Computed values

Ag₃Cu₂NiSb₂ [R3m, #160] | GGA-PBEsol | atomic volume: 16.3 Å³ per atom
AuHg₂AlS₄ [I-42m, #121] | PET-OMat-S (machine-learned potential) (remark: without LO-TO splitting) | ω_max(Γ): 395 cm-1
Fe₄PtNi [P6/mmm, #191], +2% equibiaxial strain in (0001), other strain components zero | GGA-PBEsol | total magnetic moment per atom: 1.52 μ_B/atom
BaLuCuFeO5 [P4mm], +1.5% uniaxial strain along [110], other dimensions held | r²SCAN (remark: not the ground state) | total magnetic moment per atom: 0.54 μ_B/atom
C₄H₁₀N₂O₂ [Pnma, #62], (100)-plane biaxial strain: +1.6% | HSE06+D3 | a-axis length: 9.243 Å | unit-cell parameter b: 9.403 Å | cell parameter along the c axis: 7.936 Å | density: 1.138 g/cm³ | average nearest-neighbor distance ⟨d_NN⟩: 1.111 Å | minimum first-shell coordination distance d_min of O: 1.263 Å [observed: C4H10N2O2 (Pnma): a = 10.051, b = 9.213, c = 7.795 Å (293 K, diffraction, on the paper's own axes)]
BaHfAsPO₈ [Cm, #8], (100)-plane biaxial strain: +0.8% | PET-OMat-S (machine-learned potential) | atomic volume: 16.2 Å³ per atom
CoV₂Si₂ [P4/mbm, #127] | GGA-PBEsol | atomic volume: 12.3 Å³ per atom
Cu₄In₃Bi [C2/m, #12] | r²SCAN | density: 8.745 g/cm³ | average nearest-neighbor distance ⟨d_NN⟩: 2.608 Å | a-axis length: 10.05 Å | unit-cell parameter b: 8.378 Å | cell parameter along the c axis: 8.846 Å | conventional unit cell angle β: 124.5 deg
Mo2Br7Cl [Cm] | r²SCAN+rVV10 | total magnetic moment per atom: 0.20 μ_B/atom
Ti₃Rh₅Al₄ [Pmm2, #25] | BEEF-vdW | mean density of states in a window of roughly ±0.4 eV centred on E_F: 0.607 states/eV per atom
IrTi₇ [Fmmm, #69] | vdW-DF | mean density of states in a window of roughly ±0.2 eV centred on E_F: 1.777 states/eV per atom
ordered Ga₀.₂₅Al₀.₇₅As [R3m, #160], -3% equibiaxial strain in (0001), other strain components zero | WC | energy difference ΔE with respect to the unstrained lattice: 24.18 meV atom⁻¹ | mean in-plane stress σ_∥ (positive = tensile): -5.979 GPa
AuCuSb [P2₁3, #198] | GGA-PBEsol | atomic volume: 19.1 Å³ per atom
Be₃HgSe₄ [P-43m, #215] | DFT-LDA | bulk modulus B: 76 GPa
MnNiGe [P6₃/mmc, #194] | HISS | total magnetic moment per atom: 1.36 μ_B/atom
WIr₂Co [Ama2, #40] | BEEF-vdW (remark: doubtful) | formation enthalpy: -0.23 eV/atom